Calculated properties

Q: What does DFT (r2SCAN) give for Sr2CaHf2O7 in I4mm?
A: The computed minimum direct band gap is 4.443 eV.

Q: What does DFT (PBE) give for diindium monoxide in Pn-3m?
A: The mean NN distance is 2.226 Å, the lattice constant a is 5.142 Å and the ⟨d⟩ from the In site to its 2 NNs is 2.226 Å.

Experimentally, In2PO5 (P-1) has a volume of 12.28 Å³/atom (diffraction).
Q: What does DFT (PBEsol) give for In2PO5 in P-1?
A: The atomic volume is 12.5 Å³ per atom.

Q: What does r2SCAN+rVV10 give for N4VWZr2 in Cm?
A: The computed bandgap is 0.00 eV.

As measured, unstrained SbI3 (R-3) has a band gap of 2.3 eV.
Q: What does HSE06@PBE give for rhombohedral antimony(III) iodide in R-3 ((0001) biaxial strain, ε = +2%)?
A: The computed bandgap is 2.53 eV.

Task: estimate the PET-OMAD-S+D3(BJ) (machine-learned potential) result for AsGa2P in P3m1.
Answer: C44 33.31 GPa, isotropic Poisson ratio (VRH) 0.277, estimated Vickers hardness (empirical correlation) 6.156 GPa, speed of sound (longitudinal, polycrystalline) 5.184 km/s, aggregate shear-wave velocity V_S 2.880 km/s and θ_D from elastic constants 347.7 K

Task: estimate the DFT (r2SCAN) result for TiWVC2 in R3m.
Answer: formation energy from the elements -0.57 eV per atom

Task: estimate the DFT (LDA) result for Zr2WTaSi4 in Pm.
Answer: formation energy from the elements -0.59 eV per atom

Q: What does DFT (r2SCAN) give for C3NTi4 in Pm-3m?
A: The isotropic Poisson ratio (VRH) is 0.198, the speed of sound (longitudinal, polycrystalline) is 10.51 km/s, the aggregate shear-wave velocity V_S is 6.448 km/s and the θ_D from elastic constants is 984.1 K.

Q: What does PET-OMAD-S (machine-learned potential) give for Ag2NiO4 in I4_1/a?
A: The C44 is 16.23 GPa, the isotropic Poisson ratio (VRH) is 0.370, the speed of sound (longitudinal, polycrystalline) is 4.899 km/s, the aggregate shear-wave velocity V_S is 2.223 km/s and the θ_D from elastic constants is 332.0 K.

Q: What does DFT (PBE) give for B2 AlRu (uniaxial strain ε = -2% along [111])?
A: The density of states within about 0.2 eV of the Fermi energy is 0.762 states/eV per atom and the Fermi-surface average of v_F is 5.718 10⁵ m/s.

Measurements on CsI (Pm-3m) find an electronic permittivity of 3.09 (low temperature) and a refractive index of 1.74.
Q: What does DFT (PBEsol) give for NaCl-type caesium iodide?
A: The mean high-frequency relative permittivity is 2.870, the mean long-wavelength refractive index is 1.694 and the signed birefringence (n_ε − n_ω) is 0.000.

Task: estimate the HSE06@PBE result for CdMgTe4Zn2 in Cm ((001) biaxial strain, ε = -1.5%).
Answer: computed minimum direct band gap 2.005 eV

Q: What does PET-OMAD-S (machine-learned potential) give for HfTi2MoSi8 in Pm?
A: The lowest optical-branch frequency at the BZ center (negative for an imaginary mode) is 119.0 1/cm.

Q: What does GFN1-xTB (tight binding) give for Ge2SiSn in P-4m2 ((100) biaxial strain, ε = +0.75%)?
A: The E_strained − E_unstrained is 1.083 meV per atom and the direction-averaged in-plane stress σ_ip (positive for tension) is 0.877 GPa.

Task: estimate the MACE-MPA-0 (machine-learned potential) result for CuNi2Sn in F-43m.
Answer: formation energy from the elements -0.05 eV per atom